Calculated properties

Calculations on NaLiTa<sub>2</sub>O<sub>6</sub> in P-31m, No. 162 with r²SCAN yield a bulk modulus of 64 GPa.
With HSE06+D3, we obtain for KAuSe in Cmcm a calculated band gap of 2.72 eV.
With r²SCAN, we obtain for BaTeO4 in I41/a a volume of 17.0 Å³ per atom. Measurements on BaTeO4 (P21/c) find a volume of 16.71 Å³/atom (295 K, diffraction).
With r2SCAN+D3, we obtain for silane (SiH<sub>4</sub>) in C2/c, No. 15 a calculated band gap of 6.45 eV.
Calculations on HgIBr in P212121 with r2SCAN+rVV10 yield a density of 6.36 g/cm³, an energy above competing phases of 9 meV/atom and a cohesive energy of 1.65 eV/atom.
With r²SCAN, we obtain for Cs<sub>3</sub>AgSi<sub>5</sub> in Imm2, No. 44 a density of 3.34 g/cm³, an energy above competing phases of 105 meV/atom and a cohesive energy of 3.15 eV/atom.
With r²SCAN, we obtain for Zr<sub>2</sub>Nb<sub>7</sub>Cu in R-3m, No. 166 a volume of 18.3 Å³ per atom.
With GGA-PBE, we obtain for brannerite CeTi<sub>2</sub>O<sub>6</sub> an energy of formation of -3.17 eV per atom. Experimentally, it has a formation enthalpy of -2949 kJ/mol (298 K, oxide melt drop solution calorimetry).
Calculations on NiFeVO<sub>5</sub> in C2/c, No. 15 with r2SCAN+U yield a density of 4.25 g/cm³ and an energy above competing phases of 41 meV/atom.
With r2SCAN+U, we obtain for Co3Sc2F15 in Pmm2 a net moment of 0.00 μB per atom.
With r2SCAN+rVV10, we obtain for SrAc<sub>2</sub>Te<sub>4</sub> in C2/m, No. 12 an energy of formation of -1.87 eV per atom.
Calculations on LiReO4 in R3m with GGA-PBE yield an energy of formation of -1.90 eV per atom. As measured, LiReO4 (phase not stated) has a formation enthalpy of -1060.4 kJ/mol (298.15 K).